Simulation summary

[r²SCAN+rVV10] Gd2(CN2)3 in C2/m: K_0 = 108 GPa
[r²SCAN] NaMnF4 in P2/c: formation energy = -2.9 eV atom⁻¹
[r²SCAN] LiTaWO6 in R3: calculated band-gap energy = 3.5 eV
[r²SCAN+rVV10] Ca3Al2As4 in C2/c: formation energy = -1.1 eV atom⁻¹
[r²SCAN+rVV10] CaMn2Bi2 in P-3m1: maximum local magnetic moment = 4.31 Bohr magnetons, μ_0M_s = 0.00 T, magnetic energy difference ΔE = E_other − E_FM (lowest-energy other order) = -216 meV per magnetic atom [experiment: ordered moment = 3.85 μB (trigonal CaAl2Si2-type, for Mn, neutron diffraction)]
[PBEsol+U+V] Li3Fe2P3O8 in Pm, element: Fe: average U value from linear response theory = 7.10 eV, linear-response inter-site V averaged over the ligands = 1.19 eV, d character of the VBM (PBEsol+U+V) = 3 %
[r²SCAN+rVV10] Cs2Li2Al3Cl13 in P1: calculated density = 2.54 g/cc, energy of cohesion = 3.70 eV atom⁻¹
[r²SCAN+U] MgVSi2O6 in R3: average volume per atom = 9 Å^3/atom
[r²SCAN] Cu2WCl6 in P21/c: formation energy = -0.8 eV atom⁻¹
[r²SCAN] RuIr3B4 in P63/mmc: formation energy = -0.2 eV atom⁻¹
[GGA-PBE] La7Ni3 in P63mc: formation energy = -0.2 eV atom⁻¹
[r²SCAN] K2RhN2 in P-3m1: calculated density = 3.07 g/cc, ΔE vs. competing phases = -36 meV per atom, energy of cohesion = 3.50 eV atom⁻¹, DOS at E_F = 0.20 per eV per atom
[r²SCAN+U] Fe3CrO6 in Cm: magnetic moment per atom = 0.3 μ_B/atom
[HSE] Al3O4F in P-3: calculated band-gap energy = 8.3 eV
[r²SCAN] Cs2CuCl4 in Pnma: average volume per atom = 33 Å^3/atom [experiment: volume = 32.85 Å³/atom (diffraction)]
[r²SCAN+rVV10] LuZnScTe4 in C2/m: formation energy = -1.2 eV atom⁻¹
[r²SCAN+rVV10] CsNaLa2O4 in Pm: calculated density = 5.17 g/cc, ΔE vs. competing phases = 91 meV per atom, energy of cohesion = 5.53 eV atom⁻¹
[r²SCAN] ScOsPdAl in F-43m: calculated density = 10.03 g/cc, ΔE vs. competing phases = 48 meV per atom, energy of cohesion = 5.65 eV atom⁻¹, DOS at E_F = 0.23 per eV per atom
[PET-MAD, in a cluster expansion on structures that the potential relaxed and DFT didn't] L10 PdCd: order–disorder transition temperature from an MLIP-based cluster expansion = 2130 K, temperature of complete disorder from a cluster expansion fitted to a machine-learned potential = 2170 K, fraction of antisite defects at 1000 K (ML potential cluster expansion) = 0.1 %, energy of ordering from the cluster expansion of a machine-learned force field = 146 meV per atom
[r²SCAN+rVV10] Cs3Rb2Br2Cl3 in I4/mmm: magnetic moment per atom = 0.0 μ_B/atom
[r²SCAN] Fe3RhB2 in Fmm2: average volume per atom = 10 Å^3/atom
[GGA-PBE] Mg2PtCuIn2 in F222: average volume per atom = 19 Å^3/atom
[GGA-PBE] CrO2Cl2 in Fmm2: calculated density = 1.57 g/cc, ΔE vs. competing phases = -61 meV per atom, energy of cohesion = 3.93 eV atom⁻¹
[GGA-PBE] La2Pt2In in P4/mbm: average volume per atom = 25 Å^3/atom
[r²SCAN+rVV10] tetragonal KHF2: magnetic moment per atom = 0.0 μ_B/atom
[r²SCAN] RhO2H in Pnnm, treated as non-magnetic: K_0 = 248 GPa
[r²SCAN+rVV10] BaPd2InF in P4/nmm: calculated density = 7.49 g/cc, energy of cohesion = 4.48 eV atom⁻¹, DOS at E_F = 0.32 per eV per atom
[r²SCAN0] CsPO2F2 in Pnma: average volume per atom = 19 Å^3/atom [experiment: volume = 19.26 Å³/atom (diffraction)]
[r²SCAN] RbYbPt3 in P-3m1: average volume per atom = 23 Å^3/atom
[r²SCAN linear response] MoSiSe3 in P-1: Weiss temperature from linear-response exchange parameters = -868 K
[r²SCAN+U] Li4Mo3O8 in R3m: formation energy = -2.1 eV atom⁻¹
[GGA-PBE] Ni2FeCl6 in P-31m: magnetic moment per atom = 0.0 μ_B/atom